Experiment gives LiBO2 (P21/c) an optical gap of 7.56 eV (vacuum-UV transmission cutoff). According to DFT (r2SCAN), LiBO2 in P212121 has a computed smallest direct band-gap energy E_g,dir of 6.01 eV.

At the hybrid DFT (HSE06) level, CaKN in P4/nmm shows a computed smallest direct band-gap energy E_g,dir of 1.82 eV.

According to DFT (PBE), Tl3NiCl5 in I4/mcm has a computed smallest direct band-gap energy E_g,dir of 0.31 eV.

Experimentally, GeO2 (rutile, P42/mnm) has a band gap of 4.68 eV (10 K, optical absorption). According to hybrid DFT (HSE06), GeO2 in P41212 has a computed smallest direct band-gap energy E_g,dir of 5.43 eV.